First-principles data

Within HISS, a Ba2SnTe3(001) slab (C2/c) (4.5 Å film) is found to have an ionization potential (IP) of 4.35 eV.

Within HSE12, a 2D sheet of Sn2PtS6 (C2/m) (2 layers) is found to have an ionization potential (IP) of 7.18 eV.

The (010) surface of Ca2ScSbO6 (P21/c) (11.3 Å film) was studied in PBEsol, where its ionization potential (IP) equals 6.21 eV.

A 2D sheet of VPO5 (P4/nmm) (2 layers) was studied in HISS, where its ionization potential (IP) equals 9.49 eV.

a NaLuSe2(11-20) slab (R-3m) (6.0 Å film) was studied in r²SCAN+SOC, where its ionization potential (IP) equals 4.70 eV.

A 2D sheet of Tl5InS4 (C2/m) (1 layer) was studied in rev-vdW-DF2, where its ionization potential (IP) equals 4.49 eV.

a CaLaPTe(11-20) slab (R3m) (15.1 Å film) was studied in r²SCAN, where its ionization potential (IP) equals 4.04 eV.

a Hg2STe(110) slab (I-42d) (4.4 Å film) was studied in PBEsol+D3(BJ), where its ionization potential (IP) equals 5.22 eV.

a Ra2Sn(111) slab (Fm-3m) (14.7 Å film) was studied in HSEsol, where its ionization potential (IP) equals 2.21 eV.

an In3GaAl2N6(100) slab (C2) (14.9 Å film) was studied in HSE06, where its ionization potential (IP) equals 5.86 eV.

Within HISS, a tetragonal NaAlH4(101) slab (9.0 Å film) is found to have an ionization potential (IP) of 6.89 eV.

an InAl3P4(010) slab (Cm) (7.9 Å film) was studied in PBEsol, where its ionization potential (IP) equals 5.72 eV.

Within BEEF-vdW, a Mg3SSe2(010) slab (Immm) (10.7 Å film) is found to have an ionization potential (IP) of 5.44 eV.

The (100) surface of In4AlAsSb4 (Imm2) (9.0 Å film) was studied in vdW-DF2, where its ionization potential (IP) equals 4.88 eV.

Within LDA, a thin (010)-oriented layer of CaInBr3 (about 14 Å thick, with Ag for the outermost In) is found to have an ionization potential (IP) of 6.33 eV.

The (010) surface of AgCdGaTe3 (Cm) (8.9 Å film) was studied in r²SCAN+D3(BJ), where its ionization potential (IP) equals 5.33 eV.

Within HISS, a 2D sheet of Pt2SSe3 (remark: doubtful) is found to have an ionization potential (IP) of 6.73 eV.

Within r²SCAN, the (110) surface of LiCl (F-43m) (15.4 Å film) is found to have an ionization potential (IP) of 7.88 eV.

A 2D sheet of Ga2Se3 (C2/m) (2 layers) was studied in LDA, where its ionization potential (IP) equals 5.46 eV.

a Mg3Zn3S5Se(010) slab (Cm) (17.7 Å film) was studied in mTASK, where its ionization potential (IP) equals 6.34 eV.

Within TASK, a thin (100)-oriented layer of BaAl2S4 (about 8 Å thick (on the ordered crystal's own axes), with Se for the outermost S) is found to have an ionization potential (IP) of 6.57 eV.

A thin (100)-oriented layer of Na3H2I (about 9 Å thick (on the ordered crystal's own axes), with K for the outermost Na) was studied in r²SCAN, where its ionization potential (IP) equals 4.20 eV.

Within HSE06, a SrLaGaO4(100) slab (I4mm) (3.8 Å film) is found to have an ionization potential (IP) of 5.44 eV.

A 2D sheet of Mg2Al2Se5 (P-3m1) (1 layer) was studied in rev-vdW-DF2, where its ionization potential (IP) equals 5.11 eV.

Within r²SCAN, the (010) surface of Ba2Au2Sn (Immm) (6.4 Å film) is found to have an ionization potential (IP) of 2.91 eV.

Within HSE06, a delta-Mn2GeO4(010) slab (13.9 Å film) (remark: not the ground state) is found to have an ionization potential (IP) of 5.12 eV.

a laurionite-type BaHOCl(010) slab (11.9 Å film) was studied in HSE06, where its ionization potential (IP) equals 6.56 eV.

Within PBEsol, a rhombohedral BaBiO3(10-10) slab (R-3) (7.1 Å film) is found to have an ionization potential (IP) of 5.07 eV.

a layered perovskite Sr2TiO4(001) slab (18.8 Å film) was studied in TPSS, where its ionization potential (IP) equals 3.99 eV.

a CsOsNO3(010) slab (Pnma) (7.3 Å film) was studied in PBEsol, where its ionization potential (IP) equals 7.05 eV.

a bialkali antimonide CsK2Sb(110) slab (9.1 Å film) was studied in HSE06, where its ionization potential (IP) equals 2.80 eV. In experiments on CsK2Sb (Fm-3m), the ionisation energy is 1.93 eV (film, photoemission spectral response).

A 2D sheet of CoSBr (C2/m) (2 layers) was studied in vdW-DF3-opt2, where its ionization potential (IP) equals 5.72 eV.